| Crystal | Symmetry | System | Functional | Formation energy from the elements [eV per atom] | measured |
|---|---|---|---|---|---|
| majindeite (Mo<sub>3</sub>Mg<sub>2</sub>O<sub>8</sub>) | - | - | r2SCANh | -2.42 | - |
| braunite Mn<sub>7</sub>SiO<sub>12</sub> | - | - | r2SCAN+U | -2.23 | formation enthalpy = -4261 kJ/mol, or -2.208 eV/atom (braunite, powder, 298.15 K, phase equilibrium with third-law analysis) |
| tetragonal OsCuO<sub>3</sub> | I4<sub>1</sub>22 | - | r2SCAN+U | -0.82 | - |
| orthorhombic AlMn<sub>3</sub>As<sub>3</sub> | Cmcm | - | r2SCAN+rVV10 | -0.12 | - |
| tetragonal ZnCr<sub>2</sub>Sc | P4/mmm | - | r2SCAN | 0.01 | - |
| trigonal Ag<sub>3</sub>BaP | P3m1 | - | r2SCAN | -0.50 | - |
| monoclinic Sn<sub>5</sub>In<sub>2</sub>V<sub>3</sub> | C2/m | - | r2SCAN | -0.02 | - |
| tetragonal RuSiO<sub>4</sub> | I4<sub>1</sub>md | - | r2SCAN | -1.97 | - |
| La7B | P63/mmc | - | r2SCAN | 0.05 | - |
| TiCu3P2 | Pmc21 | - | r2SCAN+rVV10 | -0.43 | - |
| tetragonal MoNbZrN<sub>5</sub> | P4mm | - | r2SCAN | -0.90 | - |
| InGa2AlO6 | R3 | - | r2SCAN | -2.28 | - |
| monoclinic RuO<sub>4</sub> | C2/c | nonmagnetic calculation | r2SCAN+rVV10 | -0.69 | RuO4 (monoclinic, C2/c): formation enthalpy = -0.497 eV/atom (298 K) |
| orthorhombic Hf<sub>3</sub>P<sub>4</sub> | Amm2 | - | r2SCAN+rVV10 | -1.22 | - |
| CoGe7 | P4/mmm | - | r2SCAN | 0.30 | - |
| Ni2WAl | P-1 | - | r2SCAN | -0.31 | - |
| NiGe3 | P-1 | - | r2SCAN | -0.06 | - |
| orthorhombic NiNb<sub>3</sub>Si<sub>2</sub> | Pmc2<sub>1</sub> | - | r2SCAN | -0.59 | - |
| cubic Ga<sub>2</sub>RhCo<sub>3</sub>V<sub>2</sub> | Pn-3m | - | r2SCAN | -0.36 | - |
| cubic Al<sub>3</sub>YS<sub>6</sub> | Pa-3 | - | r2SCAN+rVV10 | -1.50 | - |
| tetragonal FeCuCs<sub>2</sub>Cl<sub>6</sub> | I4/mmm | - | r2SCAN+U+rVV10 | -1.54 | - |
| orthorhombic AlScTe<sub>3</sub> | Cmc2<sub>1</sub> | nonmagnetic calculation | r2SCAN+rVV10 | -0.98 | - |
| K2AuBi | Cmcm | - | r2SCAN+rVV10 | -0.50 | - |
| monoclinic Nb<sub>2</sub>HfO<sub>5</sub> | P2<sub>1</sub>/c | - | r2SCAN | -3.01 | - |
| cubic PtMgTe | F-43m | - | r2SCAN+rVV10 | -0.70 | - |
| CrMn3Ga2 | P4mm | - | PBEsol | -0.10 | - |
| tetragonal SnFe<sub>2</sub>Zr<sub>2</sub> | P4/mbm | - | PBEsol | -0.29 | - |
| monoclinic As<sub>2</sub>Te<sub>3</sub> | P2<sub>1</sub>/m | nonmagnetic calculation | r2SCAN+rVV10 | 0.01 | As2Te3 (C2/m): formation enthalpy = -38 kJ/mol |
| tetragonal Pt<sub>4</sub>Co<sub>12</sub>N<sub>3</sub> | I4/mmm | - | r2SCAN | -0.03 | - |
| hexagonal Ti<sub>3</sub>C | P6<sub>3</sub>/mmc | - | r2SCAN | -0.50 | - |
| hexagonal Fe<sub>3</sub>As | P6<sub>3</sub>/mmc | - | PBEsol | 0.00 | - |
| orthorhombic RuGaO<sub>4</sub> | Pnc2 | - | r2SCAN | -1.46 | - |